Computed values

Crystal & Symmetry & System & experiment & Functional & Remark & Result \\
\hline
Ga6P2As3Sb & Pmm2 & In substituting for Ga (site 1 of 4), 1 in 12 & - & r2SCAN+SOC & - & substitution energy 0.32 eV \\
Pd3NiCu2 & P4/mmm & - & - & HSE06 & - & net moment 0.24 μB/atom \\
MgGa2S2Te2 & P1 & - & - & MACE-MPA-0 (machine-learned potential) & - & shear modulus (Hill average) 16.39 GPa; Young's modulus (Hill average) 42.14 GPa; highest zone-centre vibration of the computed cell 310.9 cm⁻¹; Poisson's ratio (Hill average) 0.286; longitudinal speed of sound in a polycrystal 3.668 km/s; transverse speed of sound in a polycrystal 2.010 km/s \\
MnAl2 & Fddd & Si substitutional on Al (Si_Al), 6.25% Si & - & LDA & doubtful: the cells may differ in a second way, such as a distortion that only some of them made, so their differences needn't come from the stated change & density of states within about 0.4 eV of the Fermi level 0.679 states/eV per atom; spin polarisation near the Fermi level -14.72 %; net spin moment of the cell 12.19 μB; largest spin moment on one atom 1.738 μB \\
hexagonal indium zinc sulfide & P63mc & - & volume 22.63 Å³/atom (diffraction) & LDA & - & volume 21.7 Å³/atom \\
Ga4PAs3 & Pm & neutral P vacancy (site 1 of 2), 32-atom cell & - & PBEsol & - & mean outward shift of the defect site's first shell of neighbours -0.133 Å; largest shift of a host atom 0.481 Å \\
Li2BaSiSSe3 & Cm & Sb substitutional on Se (Sb_Se) (site 1 of 2), 1 in 12 & - & r2SCAN & - & net spin moment of the cell 1 μB; largest spin moment on one atom 0.272 μB \\
Li4S3OH4 & Pm & - & - & HSE06 & - & density 1.485 g/cm³; mean distance to the nearest neighbour 1.504 Å; lattice constant a 5.280 Å; lattice constant b 5.776 Å; lattice constant c 5.288 Å; β of the conventional cell 93.49 ° \\
Fr2CuF6 & Fm-3m & Cl substitutional on F (Cl_F), 1 in 24 & - & HSE06 & - & net spin moment of the cell 4 μB; largest spin moment on one atom 0.688 μB \\
Rh8Al & I4/mmm & - & - & HSEsol & - & density of states within about 0.4 eV of the Fermi level 1.036 states/eV per atom \\
Cs3LaI6 & P42/m & - & - & r2SCAN+D4 & - & calculated widest gap near the Fermi level 3.767 eV; calculated gap between filled and empty levels 3.767 eV \\
CrPO5 & Cc & Mo substitutional on Cr (Mo_Cr), 1 in 4 & - & HSE06 & doubtful: two programs disagree under PBEsol & substitution energy -1.75 eV \\
ScTlGeCl6 & - & (11-20)-cut slab, about 10 Å thick (on the ordered crystal's own axes), with F for the outermost Cl & - & N12-SX & - & ionization energy 6.94 eV \\
L12-ordered Fe3Pt & - & Cd substitutional on Pt (Cd_Pt), 1 in 8 & - & HSE06 & doubtful: the cells may be in different spin or electronic states, so their differences needn't come from the stated change & density of states within about 0.4 eV of the Fermi level 0.277 states/eV per atom; spin polarisation near the Fermi level -24.48 %; net spin moment of the cell 77.38 μB; largest spin moment on one atom 3.289 μB \\
RuCoNi & C2/m & (100) face, 5.2 Å film & - & SOGGA & doubtful & work function 4.56 eV \\
Cu3GeO4 & - & (010) film, about 11 Å thick (on the ordered crystal's own axes) & - & PBEsol & doubtful & net moment 0.12 μB/atom \\